Simulation summary

| compound | space group | case | method | remark | result | experiment |
|---|---|---|---|---|---|---|
| LaTa4O12 | Im-3m | - | r2SCAN meta-GGA | the magnetic order is undecided | total magnetic moment per atom 0.06 μ_B/atom | - |
| Hf2WO6F2 | Cmm2 | H_i | derived from HSE06, and from the study of a defect (r2SCAN, against HSE06's band edges, with one trapped carrier's self-interaction removed), and from the study of a defect (r2SCAN, against HSE06's band edges) | - | formation energy of H⁺ with the Fermi level at the H donor level 0.35 eV | - |
| YRuSi | P4/nmm | elements: metals | r2SCAN meta-GGA | another defect is cheaper | formation energy E_f of the most favorable swap defect between two different elements 3.66 eV | - |
| ThRu2Ge2 | I4/mmm | elements: metals | r2SCAN meta-GGA | - | formation energy E_f of the most favorable swap defect between two different elements 3.51 eV | - |
| MgBeTe2 | I-42d | - | a search for surface states (r2SCAN) | may differ on a face or cut of like energy | computed total in-gap energy width of surface states 0.00 eV; computed energy by which filled surface states extend into the bandgap 0.00 eV; computed extent of unoccupied surface states into the band gap 0.00 eV | - |
| WB2 (tungsten diboride) | R-3m | - | r2SCAN meta-GGA | - | heat of formation -0.34 eV/atom | - |
| CuAl3PN5 | C2221 | - | r2SCAN meta-GGA | - | total magnetic moment per atom 0.00 μ_B/atom | - |
| Bi4Cu8O4S7 | I-4m2 | - | r2SCAN+rVV10 | - | total magnetic moment per atom 0.00 μ_B/atom | - |
| La4YON4 | Cm | - | r2SCAN+rVV10 | - | B_0 137 GPa | - |
| Zr16Te31 | P3m1 | - | r2SCAN meta-GGA | - | crystal density 5.73 g/cm3; formation energy with respect to competing phases 28 meV per atom; cohesive energy 4.47 eV/atom; N(E_F) 0.40 per eV per atom | - |
| GeAs2O7 | C2 | - | r2SCAN+rVV10 | - | crystal density 4.85 g/cm3; formation energy with respect to competing phases 18 meV per atom; cohesive energy 4.45 eV/atom | - |
| ordered TaCo2Ga0.75Al0.25 | P4/mmm | - | r2SCAN meta-GGA | - | B_0 217 GPa | - |
| Ir5Au2Ga5 | P4mm | - | r2SCAN meta-GGA | - | total magnetic moment per atom 0.00 μ_B/atom | - |
| ordered Ba0.5Sr0.5TiO3 (11-20) | R3m | - | r2SCAN meta-GGA | - | specific surface energy 1.17 J/m2 | - |
| SrGa2Te4 | P4/nbm | - | HSE06 hybrid DFT | - | computed energy band gap 0.92 eV | SrGa2Te4 (I4/mcm): band gap 0.93 eV (powder, 295 K, diffuse reflectance) |
| Y4RhSn4 (10-1) | C2/m | - | r2SCAN meta-GGA | - | specific surface energy 0.99 J/m2 | - |
| LaAu2HgCd8 | I41/amd | - | r2SCAN meta-GGA | - | mean atomic volume 21.8 A^3/atom | - |
| ZnAl2Ge3Te3 | C2/m | - | r2SCAN meta-GGA | - | heat of formation -0.30 eV/atom | - |
| NaHfTa4Bi | P4/nmm | - | r2SCAN+rVV10 | - | computed energy band gap 0.00 eV | - |
| Pt8Hg | P-3m1 | - | r2SCAN meta-GGA | - | crystal density 20.64 g/cm3; cohesive energy 5.10 eV/atom; N(E_F) 1.413 per eV per atom | - |
| Ba4TcO6 | I4/mmm | - | r2SCAN meta-GGA | - | shear elastic modulus 50 GPa; Young's modulus (Y) 129 GPa | - |
| HgPtO2 | P63/mmc | - | r2SCAN+rVV10 | - | mean atomic volume 15.8 A^3/atom | - |
| Ti7V2PbSnC8 | P3m1 | - | r2SCAN meta-GGA | - | crystal density 6.36 g/cm3; formation energy with respect to competing phases 76 meV per atom; cohesive energy 6.50 eV/atom; N(E_F) 0.33 per eV per atom | - |
| CsTa8Si2Te8 | P4/m | - | r2SCAN meta-GGA | - | heat of formation -0.68 eV/atom | - |
| Ni6V2O9 | P-31m | - | PBE0 | - | heat of formation -1.84 eV/atom | - |
| Ba6Ga2O9 | I4/m | - | HSE06 hybrid DFT | - | computed energy band gap 4.28 eV | - |
| Zr3C2Te | P63/mmc | - | r2SCAN, from the elastic constants | - | v_L (polycrystal) 6.59 km/s; polycrystalline shear wave velocity v_s 3.93 km/s; Θ_D (elastic) 510 K | - |
| Cs2HfO3 | Cmce | - | r2SCAN+rVV10 | - | total magnetic moment per atom 0.00 μ_B/atom | - |
| Cs2NaGaAs2 | Ibam | - | HSE06+D3 | - | heat of formation -0.66 eV/atom | - |
| PbMg2O4 (001) | P4122 | - | r2SCAN meta-GGA | - | ionization potential 6.16 eV | - |
| Tl3SbS3 | R3m | (0001) surface | r2SCAN+rVV10 | - | specific surface energy 0.32 J/m2 | - |
| NdMg2 | Fd-3m | - | r2SCAN meta-GGA | - | mean atomic volume 27.2 A^3/atom | volume 27.16 Å³/atom (diffraction) |